When W2Al5N7 (P-6m2) (constrained to the W2Mo5N7 lattice) is calculated with SCAN, the computed bandgap is 0.0 eV. We ran DFT-PBE on Ag5CuSn2 (Pmm2) (-1% [010] uniaxial strain) and found that its computed bandgap is 0.0 eV. We ran DFT-r2SCAN on KSrCO3F (P-6m2) and found that its computed bandgap is 4.7 eV. When KSrCO3F (P-6m2) is measured, the optical gap is 6.36 eV (single crystal, UV transmission cut-off wavelength). When HfTi2O6 (C222) (P = 1 GPa) is calculated with PBEsol0, the computed bandgap is 6.1 eV. When hexagonal LaCl3 (P63/m) is calculated with revPBE, the computed bandgap is 3.8 eV. In the lab, it shows a band gap of 7.0 eV. We ran LDA (VWN) on Zn2NCl (P3m1) and found that its computed bandgap is 0.0 eV. Experiment gives Zn2NCl (Pna21) a band gap of 3.21 eV. When SnGeO3 (Amm2) is calculated with GW (G0W0 from PBEsol), the computed bandgap is 2.8 eV. We ran DFT-PBEsol on ordered Hf0.25Ti0.75Si (Pm) (-4.5% strain along the [100] axis, no transverse cell relaxation) and found that its computed bandgap is 0.0 eV. We ran DFT-HSE06 on HfTa2O6 (P-3m1) and found that its computed bandgap is 0.0 eV. We ran r²SCAN+rVV10 on WMoS4 (R3m) (+3% uniaxial strain along [11-20]) and found that its computed bandgap is 0.7 eV. As measured, Mo0.5W0.5S2 (R3m) has a band gap of 2.2 eV (nanostructure, 1 layer, 295 K, scanning tunnelling spectroscopy). When ScGaO3 (R3c) (constrained to the ScAlO3 lattice) is calculated with DFT-HSE06, the computed bandgap is 6.7 eV. When Mo2ReS6 (Cm) (-3% equibiaxial strain in (001)) is calculated with DFT-PBE, the computed bandgap is 0.0 eV.